DFT results

Formula, Space group, Method, Bulk modulus [GPa], observed
trigonal ordered ZnSe₀.₅Te₀.₅, "P3m1, no. 156", MACE-MPA-0 (machine-learned potential), 49, -
rhombohedral In7 Ni4 Sb1, "R3m, no. 160", SevenNet-0 (machine-learned potential), 77, -
rhombohedral Ag1 Al1 Ga1, "R3̄m, no. 166", PET-OMat-S (machine-learned potential), 59, -
rock-salt GaN, Fm-3m, DFT (PBEsol), 232, "bulk modulus = 208 GPa (rock salt, high-pressure phase, bulk sample, high-pressure X-ray diffraction)"
CsCl-type cobalt monosilicide, -, r2SCAN meta-GGA, 219, CoSi (P213): bulk modulus = 207 GPa
trigonal Al10 Cr1 Ta1, "P312, no. 149", PET-OMat-S (machine-learned potential), 99, -
monoclinic Bi2 Li1 O4 Rb1, "C2, no. 5", SevenNet-0+D3(BJ) (machine-learned potential), 23, -
trigonal C4 Pb3 Sn1, "P3m1, no. 156", MACE-MPA-0 (machine-learned potential), 87, -